DFT results

Task: estimate the r2SCAN+rVV10, averaged at 300 K result for ScSbO4 [#13].
Answer: direction-averaged hole mass 1.83 m0

Task: estimate the HSE06 hybrid DFT result for CsLaTh2O6 [P21/m].
Answer: total magnetic moment per atom 0.00 Bohr magnetons per atom

In the lab, W2O7 (Fd-3m) shows a volume of 14.77 Å³/atom (diffraction).
Q: What does r2SCAN meta-GGA give for W2O7 [#82]?
A: The volume per atom is 15.0 Å³ per atom.

Task: estimate the r2SCAN meta-GGA result for the (201) surface of MgPt [P4/mmm].
Answer: E_surf 1.67 J/m²